crystal	symmetry	functional	result	observed
GaPd<sub>2</sub>	P-62m	DFT-PBE	magnetic moment 0.00 Bohr magnetons per atom	-
MgFeO3	R3	DFT-r2SCAN	maximum local moment m<sub>max</sub> 3.74 μB; magnetisation μ<sub>0M</sub> 0.24 T; lowest energy among non-FM spin configurations, referenced to FM -40 meV per magnetic atom	-
Na3UF8	I4/mmm	DFT-r2SCAN	incompressibility 50 GPa	-
GdNaO<sub>2</sub>	R-3m	DFT-PBE	V/N 14.7 Å³ per atom	GdNaO2 (I41/amd): volume 14.28 Å³/atom (diffraction)